DFT results

Al2TlClF6 (P4bm); HSE; calculated least direct gap: 4.99 eV
PbCaNaK (F-43m); HSE; calculated least direct gap: 0.49 eV
TlFeS2O8 (P-3); HSE; calculated least direct gap: 3.39 eV
MgZn2BeTe4 (P-42m); HSEsol; calculated least direct gap: 2.59 eV; density: 5.08 g/cm³; energy above competing phases: 36 meV/atom
chalcopyrite CdSiAs2 (I-42d); r2SCANh; calculated least direct gap: 1.61 eV; density: 5.07 g/cm³; energy above competing phases: -52 meV/atom [measured: band gap = 1.6 eV, density = 5.12 g/cm³ (chalcopyrite, from lattice constants)]
Li3NbO4 (Pmn21); HSE; calculated least direct gap: 7.27 eV; density: 3.28 g/cm³; energy above competing phases: -27 meV/atom
tetragonal ErLiO2; HSE (remark: 4f levels left out); calculated least direct gap: 6.06 eV
RbClO3 (rubidium chlorate) (R3m); HSE; calculated least direct gap: 6.66 eV
Si4As2S11 (Amm2); HSE; calculated least direct gap: 3.49 eV
WAlO4 (C2/m); HSE; calculated least direct gap: 2.39 eV; calculated band gap with spin-orbit coupling: 2.32 eV; density: 7.73 g/cm³; energy above competing phases: -12 meV/atom [measured: density = 7.69 g/cm³ (single crystal)]
Cs3As5O9 (P31m); HSE; calculated least direct gap: 4.51 eV
Na2CdSe2 (Ibam); r²SCAN; calculated least direct gap: 1.87 eV
HgTlF3 (R3c); HSE; calculated least direct gap: 3.87 eV; density: 8.26 g/cm³; energy above competing phases: 25 meV/atom
BaB2Se6 (Cmce); r²SCAN; calculated least direct gap: 2.07 eV
Co4Tl3F13 (I4/mmm); r²SCAN; calculated least direct gap: 0.15 eV
TaInOBr4 (C2); HSE06+D3; calculated least direct gap: 1.92 eV; density: 5.74 g/cm³; energy above competing phases: 31 meV/atom